CrAuTe$_4$ in P2/m; DFT-PBEsol (remark: not the ground state; without LO-TO splitting); highest zone-center phonon 241 cm⁻¹
MnZn$_2$CoSe$_4$ in P$\bar{4}$2m, +1.5% strain along [001], no Poisson relaxation; MACE-MPA-0 (machine-learned potential) (remark: doubtful: it relaxed to a cell whose proportions differ from the given one's by over 8%; without LO-TO splitting); highest zone-center phonon 198 cm⁻¹
ZrAuZn in I4mm; DFT-PBEsol (remark: without LO-TO splitting); highest zone-center phonon 195 cm⁻¹
LaCu$_4$In in F$\bar{4}$3m; DFT-PBEsol (remark: without LO-TO splitting); highest zone-center phonon 228 cm⁻¹
Ba$_3$La$_4$O$_9$ in R32; SevenNet-l3i5 (machine-learned potential) (remark: without LO-TO splitting); highest zone-center phonon 576 cm⁻¹
BaHgPH in P4/nmm; PET-MAD-S 1.6 (machine-learned potential) (remark: without LO-TO splitting); highest zone-center phonon 777 cm⁻¹
Tl$_3$NbO$_4$ in Imm2, pressure: 4 GPa; DFT-r2SCAN (remark: without LO-TO splitting); highest zone-center phonon 847 cm⁻¹
ordered MgSe$_{0.5}$Te$_{0.5}$ in R$\bar{3}$m, +1% strain along [1$\bar{1}$00], no Poisson relaxation; DFT-r2SCAN (remark: without LO-TO splitting); highest zone-center phonon 304 cm⁻¹
ZnHgTi$_2$O$_6$ in R3, +2.4% strain along [0001], no Poisson relaxation; DFT-r2SCAN (remark: without LO-TO splitting); highest zone-center phonon 684 cm⁻¹
NiPt$_5$Fe$_2$ in I4/mmm; DFT-r2SCAN (remark: without LO-TO splitting); highest zone-center phonon 228 cm⁻¹
WNbC$_2$ in R3m; DFT-PBEsol (remark: without LO-TO splitting); highest zone-center phonon 727 cm⁻¹
BiSbTe$_2$Br$_2$ in Pm, at the lattice parameters of BiSbTe$_2$I$_2$; HSE06+D3 (remark: without LO-TO splitting); highest zone-center phonon 177 cm⁻¹
AgGa$_4$AlS$_8$ in P$\bar{4}$2m, at the lattice parameters of AgGa$_4$AlSe$_8$; DFT-HSE06 (remark: without LO-TO splitting); highest zone-center phonon 427 cm⁻¹
LiScNiPb in F$\bar{4}$3m; DFT-PBEsol (remark: without LO-TO splitting); highest zone-center phonon 388 cm⁻¹
Al$_5$N$_2$PAs$_2$ in Cm; PET-OMat-S (machine-learned potential) (remark: without LO-TO splitting); highest zone-center phonon 614 cm⁻¹
Cd7Se3Te4 in R3m, on the lattice of Hg7Se3Te4; PET-MAD-S 1.6 (machine-learned potential) (remark: without LO-TO splitting); highest zone-center phonon 183 cm⁻¹
RbO$_2$Cl in Cmcm, at the lattice parameters of KO$_2$Cl; DFT-r2SCAN (remark: without LO-TO splitting); highest zone-center phonon 841 cm⁻¹
BaCaAu$_2$Bi$_2$ in P$\bar{3}$m1; DFT-r2SCAN (remark: without LO-TO splitting); highest zone-center phonon 173 cm⁻¹
MgGeZn2O4 in Pmm2, on the lattice of MgSnZn2O4; r2SCAN+rVV10 (remark: without LO-TO splitting); highest zone-center phonon 590 cm⁻¹
Au$_4$Cu$_3$ in I4/mmm; DFT-PBEsol (remark: without LO-TO splitting); highest zone-center phonon 218 cm⁻¹
HfZr$_2$ in P6/mmm, (0001)-plane biaxial strain: -1.5%, cell clamped out of plane; HSE03 (remark: without LO-TO splitting); highest zone-center phonon 165 cm⁻¹
LaRh2P2 in I4/mmm; DFT-r2SCAN (remark: without LO-TO splitting); highest zone-center phonon 346 cm⁻¹
VWS4 in Amm2, on the lattice of NbWS4; rVV10 (remark: without LO-TO splitting); highest zone-center phonon 394 cm⁻¹
CdPdAu$_6$ in I4/mmm, pressure: 4 GPa; DFT-r2SCAN (remark: without LO-TO splitting); highest zone-center phonon 167 cm⁻¹
PbCdSn$_2$Se$_4$ in Pmmm, [100]–[010] shear strain: +3.38%; DFT-PBEsol (remark: without LO-TO splitting); highest zone-center phonon 145 cm⁻¹
Sc$_2$C (discandium carbide) in P$\bar{3}$m1; r2SCAN+D3(BJ) (remark: without LO-TO splitting); highest zone-center phonon 485 cm⁻¹
HfAlSi in P3$_2$12; PET-OMat-S (machine-learned potential) (remark: without LO-TO splitting); highest zone-center phonon 318 cm⁻¹
GaAl$_5$Sb$_6$ in Pmm2; DFT-r2SCAN (remark: without LO-TO splitting); highest zone-center phonon 338 cm⁻¹
TiTaW$_2$ in Pmmm; SevenNet-l3i5 (machine-learned potential) (remark: without LO-TO splitting); highest zone-center phonon 230 cm⁻¹
LaAgSi in I4$_1$md, (001) biaxial strain, ε = +2.4%; DFT-PBEsol (remark: without LO-TO splitting); highest zone-center phonon 294 cm⁻¹
α-germanium telluride in R3m, [0001]–[1$\bar{1}$00] shear strain: +1.5%; AM05 (remark: without LO-TO splitting); highest zone-center phonon 123 cm⁻¹; vs lab value: unstrained GeTe (R3m): highest zone-centre phonon 123 cm⁻¹ (Raman)
NaGaSTe in P$\bar{3}$m1, at the lattice parameters of InGaSTe; HSE06+D3(BJ) (remark: without LO-TO splitting); highest zone-center phonon 273 cm⁻¹